DFT results

As measured, unstrained Cu2SiS3 (Cc) has a band gap of 2.56 eV (powder). Calculations on monoclinic Cu₂SiS₃ in Cc ((001) biaxial strain, ε = -1.5%) with HSE06 yield a calculated band gap E_g of 2.43 eV. Calculations on Mg₆SeS₅ in P6̄2m with PET-OMAD-S (machine-learned potential) yield a speed of sound (shear waves, polycrystal) of 3.712 km/s and a Debye temperature (elastic) of 469.1 K.